Simulation summary

Hf2NiCu (Amm2), -0.5% (001) biaxial strain / PBEsol / lattice constant a 4.046 Å / lattice constant b 3.210 Å / lattice constant c 9.856 Å / density 12.44 g/cm³ / mean distance to the nearest neighbour 2.604 Å / shortest distance from Cu to its first shell of neighbours 2.546 Å
WMoS2Se2 (Pm) / HSE06@PBE / calculated band gap 1.18 eV; vs experiment: WMoS2Se2 (alloy, P63/mmc): optical gap = 1.74 eV (nanostructure, UV-Vis absorbance)
TlMnO2F2 (C2/c) / r2SCAN / largest spin moment on one atom 3.790 μB
InGaAl2P4 (R3m) / GW (G0W0 from PBE) / calculated band gap 1.88 eV
beta-Si3N4 (P6_3/m), uniaxial strain ε = +2.4% along [1-100] / GFN1-xTB (tight binding) / mean electron mass 1.26 m_e; vs experiment: Si3N4 (amorphous): electron mass = 0.5 m_e (film, approximate value)
Sr2RuNbO6 (P4/mbm) / PBEsol / density of states within about 0.4 eV of the Fermi level 0.290 states/eV per atom / spin polarisation near the Fermi level -35.36 % / largest spin moment on one atom 0.847 μB / energy relative to the I4/m order 32.10 meV/atom
NaSc2NbO6 (P4mm) / LDA (remark: doubtful) / mean electron mass 0.39 m_e
In3GaAl2Sb6 (P-4m2), +1% (001) biaxial strain / MACE-MPA-0 (machine-learned potential) / energy relative to the unstrained cell 1.095 meV/atom / mean in-plane stress, positive in tension 0.530 GPa
Sc3NSe3 (P-62m), uniaxial strain ε = +3% along [11-20] / LDA / density of states within about 0.2 eV of the Fermi level 0.069 states/eV per atom
Sn2S2SeTe (P3m1), -0.75% biaxial strain in the (0001) plane / PBE+D3(BJ) / lattice constant a 3.764 Å / lattice constant c 12.25 Å / density 5.612 g/cm³ / mean distance to the nearest neighbour 2.698 Å / shortest distance from Te to its first shell of neighbours 2.928 Å / longest distance from Te to its first shell of neighbours 2.928 Å
WRuSi4 (C2/m) / PET-MAD-S 1.6 (machine-learned potential) / shear modulus (Hill average) 91.11 GPa / Young's modulus (Hill average) 234.1 GPa
MoP (P-6m2), +3.38% shear strain between [1-100] and [11-20] / PBE / density of states within about 0.2 eV of the Fermi level 0.416 states/eV per atom / mean Fermi velocity 5.891 10⁵ m/s / energy relative to the unstrained cell 5.610 meV/atom / shear stress 3.627 GPa